compound  space group  case  method  remark  result  expt.
KLiS  No. 194  -  MACE-MPA-0 (machine-learned potential)  -  cell volume per atom 23.4 Å3/atom  -
Lu2HfC2  No. 71  -  rev-vdW-DF2  -  D(E) averaged from about 0.4 eV below to about 0.4 eV above EF 0.424 states/eV per atom  -
NiPt2Te6  No. 148  -  PET-OMAD-S (machine-learned potential)  -  speed of sound (shear waves, polycrystal) 1.776 km s⁻¹; Debye temperature derived from elastic moduli 206.4 K  -
Sn2Si3  Cm  -  TM  doubtful: it includes the strain energy of another functional's geometry  ΔEf 0.12 eV per atom  -
hexagonal actinium(III) oxide  No. 164  at 8 GPa  TM  -  cell volume per atom 16.8 Å3/atom  Ac2O3 (P-3m1) at ambient pressure: volume = 18.16 Å³/atom (diffraction)
MgNi2Al  P4/mmm  -  BEEF-vdW  -  cell volume per atom 13.1 Å3/atom  -
SrCaSc4O8  No. 216  +0.75% biaxial strain in the (110) plane  HSE06  -  lowest zone-centre optic mode frequency (negative when imaginary) 155.8 cm^-1  -
Li2Tl2STe3  No. 5  +0.5% biaxial strain in the (001) plane  r2SCAN  -  lowest zone-centre optic mode frequency (negative when imaginary) 39.63 cm^-1  -